Simulation summary

compound & space group & system & method & atomic volume [Å^3/atom] & experiment \\
\hline
In3GaSe2S2 & R3m & - & LDA & 25.2 & - \\
CdHg5S2Te4 & P3m1 & - & PBEsol & 31.2 & - \\
AgTlSe2 & R-3m & -1.2% biaxial strain in the (11-20) plane & r²SCAN & 23.1 & unstrained AgTlSe2 (P-31m): volume 28.01 Å³/atom (diffraction) \\
In2SnF4 & I4/mmm & - & vdW-DF-cx & 18.8 & - \\
AuBe5-type ZrCu5 & - & - & LDA & 12.6 & - \\
Sb2Se2ICl & C2/m & - & rVV10 & 31.3 & - \\
Ba3OS2 & P-3m1 & - & HSE06 & 28.5 & - \\
CsScSe2 & R3m & - & N12 & 28.4 & - \\
NbMo3CN3 & P3m1 & - & r²SCAN & 10.3 & - \\
B2NAs & I-42d & - & PET-MAD-S 1.6 (machine-learned potential) & 9.3 & - \\
SnFBr & P4/nmm & - & HSE06 & 23.0 & - \\
Pd8Au2AlIn & P-1 & - & r²SCAN & 15.6 & - \\